First-principles data

Crystal & Symmetry & measured & Theory & Result \\
\hline
K$_{2}$TeSe$_{2}$ & Immm & - & r2SCAN+rVV10 & calculated minimum direct band gap 0.76 eV \\
TlClO$_{2}$ & Cmcm & - & r2SCAN meta-GGA & calculated minimum direct band gap 2.11 eV \\
sodium niobium nitride NaNbN$_{2}$ & Cm & - & r2SCAN+rVV10 & calculated minimum direct band gap 1.88 eV \\
barium calcium lead fluoride Ba$_{2}$CaPbF$_{8}$ & P4/mmm & - & HSE06 hybrid DFT & calculated minimum direct band gap 6.54 eV; calculated band gap with SOC 5.63 eV \\
silver lead phosphide Ag$_{4}$PbP$_{10}$ & R3m & - & r2SCAN meta-GGA & calculated minimum direct band gap 1.02 eV \\
RbC$_{2}$O$_{2}$ & P4/mmm & - & HSE06 hybrid DFT & calculated minimum direct band gap 3.89 eV \\
PbLaCuSe$_{2}$S & Cmcm & - & r2SCAN+rVV10 & calculated minimum direct band gap 1.70 eV \\
WOBr$_{3}$ & C2/m & - & HSE06 hybrid DFT & calculated minimum direct band gap 1.34 eV \\
scandium gallium oxide ScGaO$_{3}$ & C2/m & - & r2SCAN meta-GGA & calculated minimum direct band gap 4.19 eV \\
potassium hafnium fluoride K$_{2}$HfF$_{6}$ & P-3m1 & - & r2SCAN meta-GGA & calculated minimum direct band gap 8.13 eV \\
mercury hafnium fluoride HgHfF$_{6}$ & R-3 & - & HSE06 hybrid DFT & calculated minimum direct band gap 6.25 eV \\
L-SbOF & Pnma & - & HSE06 hybrid DFT & calculated minimum direct band gap 4.55 eV \\
Ag2SiF6 & Fm-3m & - & HSE06 hybrid DFT & calculated minimum direct band gap 4.92 eV \\
Ce$_{3}$ThN$_{4}$Te$_{2}$ & P4mm & - & HSE06 hybrid DFT & calculated minimum direct band gap 1.48 eV \\
potassium copper sulfide KCu$_{3}$S$_{2}$ & P-6m2 & KCu3S2 (CsAg3S2 type, C2/m): density 4.46 g/cm³ (X-ray density, X-ray diffraction); KCu3S2 (C2/m): band gap 1.46 eV (powder, UV-vis absorption) & HSE06 hybrid DFT & calculated minimum direct band gap 1.75 eV; D$_{calc}$ 4.07 g/cm^3 \\
elpasolite Cs2KInF6 & Fm-3m & - & HSE06 hybrid DFT & calculated minimum direct band gap 8.03 eV \\